{"compound": "orthorhombic ScOF", "space_group": "Imma, no. 74", "method": "HSE06", "theoretical band gap [eV]": 5.99}
{"compound": "tetragonal Ga2MgSiN4", "space_group": "I-42m, no. 121", "method": "DD-r²SCANH with spin-orbit coupling", "theoretical band gap [eV]": 4.92}
{"compound": "defect chalcopyrite Al2CdSe4", "space_group": "I-4, no. 82", "method": "TASK", "theoretical band gap [eV]": 3.66, "measured": "band gap = 3.08 eV (13 K, optical energy gap)"}
{"compound": "LiPb2InS4", "space_group": "C2/m", "method": "HSE06", "theoretical band gap [eV]": 1.34}